Calculated properties

PBE predicts that a neutral vacancy on the chromium sublattice (V$_{Cr}$) in C15 NbCr$_2$ (24-atom cell, Nb-rich) has a formation enthalpy of 2.61 eV.

r²SCAN+rVV10 gives a sheet of SnPb$_3$O$_4$ (space group I4mm) (2 layers) a cleavage energy of 0.48 J m⁻².

revPBE gives a sheet of HfS$_2$ (hafnium disulfide) an E$_{vac}$ − E$_{VBM}$ of 6.28 eV.

PBEsol predicts that an oxygen-on-hydrogen substitution (O$_{H}$) in LaH$_2$F (space group P6/mmm) (6.25% O) (remark: doubtful: the moment doesn't fit the electron count, so bands are partly filled on this k-mesh) has a calculated max. energy gap near E$_F$ of 2.363 eV and a calculated energy of the lowest unoccupied state relative to the highest occupied state of 0.000 eV.

r2SCAN predicts that a (010)-oriented surface of PdNiSi$_2$ (space group Pmn2$_1$) (5.4 Å film) has a surface energy γ of 1.81 J m⁻².

PBE predicts that a (100)-oriented surface of tetragonal diiron arsenide (7.3 Å film) has a density of states within about 0.2 eV of the Fermi energy of 0.846 states/eV per atom, a spin polarization ratio near the Fermi energy of -48.57 % and a largest on-site spin moment of 2.593 μ_B.

WC predicts that a (111)-oriented surface of Rh (rhodium) (11.1 Å film) (remark: doubtful: it includes the strain energy of another functional's geometry) has a surface energy γ of 2.41 J m⁻².

PBEsol predicts that Ba2ZrTiO6 (space group P4/mmm) has a calculated E$_g$ of 2.25 eV. In the lab, Ba2ZrTiO6 (alloy, Pm-3m) shows a band gap of 3.3 eV (diffuse reflectance).

PBE predicts that the (100) surface of NbWSi4 (space group C2/m) (4.0 Å film) has a density of states within about 0.2 eV of the Fermi energy of 0.872 states/eV per atom.

optB88-vdW predicts that a neutral vacancy on the arsenic sublattice (V$_{As}$) (site 2 of 2) in Al$_7$P$_3$As$_2$Sb$_2$ (space group R3m) (56-atom cell, from the pure elements) (remark: doubtful: it includes the strain energy of another functional's geometry) has a formation enthalpy of 3.41 eV.

PBEsol predicts that fluorite-type AuGa$_2$ has a formation enthalpy of -0.25 eV per atom.

B3LYP predicts that Hf$_2$GeSiO$_8$ (space group C2/m) has a calculated E$_g$ of 3.76 eV.

PBEsol predicts that a neutral vacancy on the cadmium sublattice (V$_{Cd}$) in BeCdZn$_2$S$_4$ (space group P3m1) (32-atom cell) has a calculated max. energy gap near E$_F$ of 1.982 eV and a calculated energy of the lowest unoccupied state relative to the highest occupied state of 0.000 eV.

HSE06@PBE gives a (110)-oriented surface of Li$_2$O (lithium oxide) (space group Fm$\bar{3}$m) (4.9 Å film) an E$_{vac}$ − E$_{VBM}$ of 5.99 eV.

LDA gives Cs$_6$CuAgO$_2$ (space group P$\bar{6}$m2) (remark: doubtful) an orientationally averaged effective hole mass (harmonic average) of 6.794 m₀.

PW91 predicts that the (11-20) surface of CuPt-ordered InGaAs2 (space group R3m) (4.2 Å film) has an E$_{vac}$ − E$_{VBM}$ of 5.20 eV.

PBEsol predicts that the (100) surface of PdNi (space group C2/m) (8.5 Å film) has a calculated E$_g$ of 0.00 eV.

PBE+D3(BJ) predicts that a sheet of SnO (space group Pmn21) (4 layers) has a ⟨d$_{NN}$⟩ of 2.142 Å, a vertical height h between the lowest and highest atoms of 19.73 Å and a mean interlayer spacing ⟨d⟩ of 5.689 Å.

PBEsol predicts that a (001) film of Pt (platinum) (about 10 Å thick) has a work function of 5.83 eV.

r2SCAN gives a scandium-on-niobium substitution (Sc$_{Nb}$) in TaNbC (space group P3m1) (1 in 9) (remark: doubtful: it includes the strain energy of another functional's geometry) a substitution energy of 0.39 eV.

PBE predicts that the (11-20) surface of Cd5SSe2Te2 (space group R3m) (8.9 Å film) has an E$_{vac}$ − E$_{VBM}$ of 5.54 eV.

PBE predicts that P substituting for C in HfTiC (space group R3m) (under +0.5% of biaxial strain in the (0001) plane, 25% P) has a density of states within about 0.4 eV of the Fermi energy of 0.663 states/eV per atom.

LAK gives a niobium-on-tantalum substitution (Nb$_{Ta}$) in a sheet of TaIrTe$_4$ (tantalum iridium telluride) (25% Nb) an E$_{vac}$ − E$_{CBM}$ of 4.41 eV.

vdW-DF-cx gives a (10$\bar{1}$0)-oriented surface of CoAu$_3$Cu$_2$Sn$_6$ (space group P$\bar{3}$m1) (7.2 Å film) (remark: doubtful: it includes the strain energy of another functional's geometry) a surface energy γ of 1.11 J m⁻².